First-principles data

## C5H12N2S in P21/c
GW (G0W0 from PBEsol) results
theoretical band gap: 6.44 eV

## monoclinic Sb$_{4}$S$_{2}$Se$_{3}$Te in Pm, No. 6
HSE06+D3(BJ) results
theoretical band gap: 0.53 eV

## hexagonal ZnCN$_{2}$ (zinc cyanamide) in P6$_{3}$/mmc, No. 194
MS2 results
theoretical band gap: 2.08 eV
measured: ZnCN2 (I-42d): band gap 4.32 eV (indirect gap)

## TiAl3-type Pd$_{3}$In
PBEsol+DMFT results
theoretical band gap: 0.00 eV

## hexagonal zirconium nitride (Zr$_{3}$N) in P6$_{3}$22, No. 182, on the lattice of Zr3O
HSE06 results
theoretical band gap: 0.00 eV

## PtNiSi2 in Pm
WC results
theoretical band gap: 0.00 eV

## monoclinic Ti$_{8}$C$_{2}$N$_{3}$ in C2/m, No. 12, +1.5% biaxial strain in the (001) plane
PBEsol results
theoretical band gap: 0.00 eV

## orthorhombic intermetallic Mo$_{3}$Pt$_{4}$Co in Cmm2, No. 35
WC results
theoretical band gap: 0.00 eV

## tetragonal LiAgSn$_{2}$Te$_{2}$F$_{2}$ in P$\bar{4}$m2, No. 115
LDA results
theoretical band gap: 0.35 eV

## orthorhombic zirconium cobalt nickel germanide (Zr$_{2}$CoNi$_{3}$Ge$_{3}$) in Amm2, No. 38, +2% biaxial strain in the (001) plane
optB88-vdW results
theoretical band gap: 0.00 eV

## rhombohedral barium silver silicide (BaAg$_{2}$Si) in R3m, No. 160, on the lattice of BaCu2Si
HSE06 results
theoretical band gap: 0.00 eV

## tetragonal CO$_{2}$ (carbon dioxide) in P4$_{2}$/mnm, No. 136, at 1.5 GPa
sX-LDA results
theoretical band gap: 7.96 eV

## CuAu-ordered copper indium sulfide
MGGAC results
theoretical band gap: 0.62 eV
measured: CuInS2 (I-42d): band gap 1.5 eV (optical absorption and thermoreflectance)

## monoclinic C$_{8}$H$_{4}$N$_{2}$S$_{2}$ in P2$_{1}$/c, No. 14, at 6 GPa
HSE06+D3(BJ) results
theoretical band gap: 3.26 eV

## trigonal radium strontium lead arsenide (RaSr$_{2}$Pb$_{6}$As$_{6}$) in P$\bar{3}$1m, No. 162
MS0 results
theoretical band gap: 0.39 eV

## orthorhombic CCl$_{4}$ (tetrachloromethane) in Fdd2, No. 43
GLLB-SC results
theoretical band gap: 6.70 eV

## tetragonal intermetallic Ti$_{5}$Mo$_{4}$Al in P4/mmm, No. 123
HSE12 results
theoretical band gap: 0.00 eV

## GeSn2S3Se3 in R3, on the lattice of HfSn2S3Se3
HSE06 results
theoretical band gap: 1.45 eV

## orthorhombic intermetallic PtAgCuAl in Pmmm, No. 47, -0.8% biaxial strain in the (001) plane
WC results
theoretical band gap: 0.00 eV

## monoclinic AuCl$_{3}$ (gold trichloride) in P2$_{1}$/c, No. 14, -0.5% biaxial strain in the (001) plane
rev-vdW-DF2 results
theoretical band gap: 1.01 eV

## tetragonal MgIn$_{2}$Se$_{4}$ (magnesium indium selenide) in I422, No. 97, at 4 GPa
TASK results
theoretical band gap: 1.81 eV

## orthorhombic SnBrI in Pnma, No. 62, +1% biaxial strain in the (001) plane
evGW0@PBEsol results
theoretical band gap: 3.37 eV

## Ti4MnPd3 in P4/mmm
LDA (VWN) results
theoretical band gap: 0.00 eV

## weberite-type Ag$_{2}$Te$_{2}$O$_{7}$, +1.5% biaxial strain in the (001) plane
HSE06 results
remark: doubtful
theoretical band gap: 0.46 eV